Q: What does r²SCAN give for BiNi6Sb (Cmmm)?
A: The lowest optical phonon at the zone centre (negative if imaginary) is 65.31 cm⁻¹.

Task: estimate the r²SCAN result for InAl2P2Sb (Cm).
Answer: density 3.916 g/cm³, mean distance to the nearest neighbour 2.465 Å, lattice constant a 18.04 Å, lattice constant b 4.122 Å, lattice constant c 8.282 Å and β of the conventional cell 103.9 °

Task: estimate the DSH result for Bi2Cu2O2SSe (P4mm) (-2.4% uniaxial strain along [001]).
Answer: computed band gap 1.3 eV
Measurements on unstrained BiCuOS0.5Se0.5 (alloy, P4/nmm) find a band gap of 0.89 eV (infrared diffuse reflectance).

Task: estimate the PET-OMat-S (machine-learned potential) result for Au2V3Zr3 (R32).
Answer: volume 18 Å³/atom